Simulation summary

- zinc monoarsenide (ZnAs) in Pbca, no. 61: MACE-MPA-0 (machine-learned potential) average volume per atom 20 Å³/atom [experimental value: volume = 19.46 Å³/atom (100 K, diffraction)]
- lonsdaleite (carbon): r2SCAN+D3(BJ) calculated lowest direct bandgap 5.218 eV [experimental value: C (diamond, Fd-3m): smallest direct gap = 7.4 eV (298 K)]
- Al2Cl3F3 in Fmmm, no. 69: PBEsol average volume per atom 17 Å³/atom
- AuBi2, (111) film, about 8 Å thick, with Sb for the outermost Bi: r2SCAN+rVV10 mean density of states in a window of roughly ±0.2 eV centred on EF 0.501 states/eV per atom
- SrBaNaO6Cl in F-43m, no. 216, lithium replacing sodium (LiNa), 1 in 4: PBE0@PBE (remark: doubtful) calculated maximum gap around the Fermi energy 3.644 eV
- hafnium zirconate (HfZrO4) in P-4m2, no. 115, nitrogen replacing oxygen (NO) (10-fold site), 12.5% N: RPBE net spin magnetization integrated over the cell 1 Bohr magnetons, largest on-site spin moment 0.272 Bohr magnetons
- W4TaMo3 in Pm: EAM (force field) average volume per atom 17 Å³/atom
- Al4Ga2InYO12 in R3, no. 146: PBE density ρ 5.138 g/cm^3, avg. NN distance rNN 1.950 angstrom, a 5.134 angstrom, unit cell dimension c 27.32 angstrom, mean nearest-neighbour (NN) distance of yttrium for a coordination number of 6 2.221 angstrom, mean nearest-neighbour (NN) distance of indium for a coordination number of 6 2.141 angstrom
- zinc-blende carborundum (1 1 0), 7.8 Å film, hydrogen-capped: LDA (remark: doubtful: it includes the strain energy of another functional's geometry) γ (relative to bulk and molecular H2) -0.189 J m⁻²
- cubic indium(III) nitride, lead replacing indium (PbIn), 1 in 16: PBEsol+D3(BJ) (remark: doubtful: it includes the strain energy of another functional's geometry) ΔE_sub 1.6 eV
- GaAlCdS4 in I-4, no. 82: PBEsol+D3(BJ) (remark: doubtful) hole eff. mass (directional harmonic avg.) 0.496 m_e
- Co5Fe2, (100)-cut slab, about 8 Å thick ({310} on the underlying cubic axes), with Ti for the outermost Fe: r²SCAN (remark: doubtful) net magnetization 1.4 μB/atom
- galena (PbS) in Fm-3m, (110) surface, 8.3 Å film: LDA ionization energy 4.7 eV [experimental value: PbS (Fm-3m): ionisation energy = 5 eV (photoemission threshold)]
- B2 YAg, neutral silver vacancy (VAg), 32-atom cell: r²SCAN mean density of states in a window of roughly ±0.4 eV centred on EF 0.734 states/eV per atom
- CoAl in R-3m, (11-20) surface, 6.7 Å film: PET-OMat-S (machine-learned potential) specific surface energy 1.9 J m⁻²
- Ni2Fe3 in R-3m, no. 166: r²SCAN mean density of states in a window of roughly ±0.2 eV centred on EF 0.908 states/eV per atom, spin polarization ratio near the Fermi energy -69.82 %, largest on-site spin moment 2.902 Bohr magnetons [experimental value: Fe0.6Ni0.4 (alloy, Fm-3m): ordered moment = 2.44 μB (polycrystal, for Fe, 298 K, disordered, neutron scattering)]
- diamond cubic Si in Fd-3m, (110) surface, 3.8 Å film, hydrogen-capped: SCAN calculated lowest direct bandgap 2.422 eV [experimental value: bulk Si (Fd-3m): smallest direct gap = 3.4 eV (298 K, at Γ)]
- sodium lutetium sulfide (NaLuS2) in R-3m, no. 166, bismuth replacing sulfur (BiS), 1 in 14: PET-OMat-S (machine-learned potential) ΔE_sub 4.5 eV
- Nb2Ti3N5 (0 0 1) in Immm, no. 71, 7.6 Å film: PET-OMat-S (machine-learned potential) specific surface energy 2.2 J m⁻²
- AlGaP2 in P-4m2, no. 115: PBE a 3.895 angstrom, unit cell dimension c 5.502 angstrom, density ρ 3.155 g/cm^3, avg. NN distance rNN 2.382 angstrom, mean nearest-neighbour (NN) distance of phosphorus for a coordination number of 4 2.384 angstrom
- Zn2CdS3 in Cmc21: Stillinger-Weber (force field) average volume per atom 21 Å³/atom
- Al3AgNi in P3m1, no. 156: EAM (force field) mixing energy relative to Ag2Al3 and Ni2Al3 in the P-3m1 structure -3.141 meV atom⁻¹
- AlIn2P2Sb in P3m1, no. 156, neutral indium vacancy (VIn) (site 1 of 4), 36-atom cell: HSE06 calculated HOMO-LUMO gap 0.000 eV
- HfWIr2O8 in Pmmm: MACE-MPA-0 (machine-learned potential) B0 218 GPa
- Al2GaIn2N5 in R3m, no. 160: LDA calculated maximum gap around the Fermi energy 0.784 eV, calculated HOMO-LUMO gap 0.784 eV
- WReS4 in Cm, sheet, 2 layers: optB88-vdW mean density of states in a window of roughly ±0.2 eV centred on EF 0.499 states/eV per atom
- rock-salt caesium bromide (0 0 1), 3.6 Å film: r²SCAN EA 0.9 eV
- TaNbO4 in Cm, no. 8: LDA average volume per atom 12 Å³/atom
- In4NP2As in R3m, no. 160, neutral indium vacancy (VIn) (next to 1 N), 32-atom cell: PW91 (remark: doubtful) net spin magnetization integrated over the cell 1 Bohr magnetons
- EuGe2-type CaSi2 in P-3m1, (11-20) surface, 5.8 Å film: PBE mean density of states in a window of roughly ±0.2 eV centred on EF 0.494 states/eV per atom
- SiO2 in Pna21, (010) surface, 10.6 Å film: PET-MAD-S 1.6 (machine-learned potential) specific surface energy 2.1 J m⁻² [experimental value: SiO2 (amorphous): mean surface energy = 0.259 J/m² (296 K, surface enthalpy, dried precipitated silica gel, heat of solution calorimetry)]
- hafnon (hafnium orthosilicate), (1 1 0) surface plane, 4.7 Å film: HSE06@PBE calculated lowest direct bandgap 5.812 eV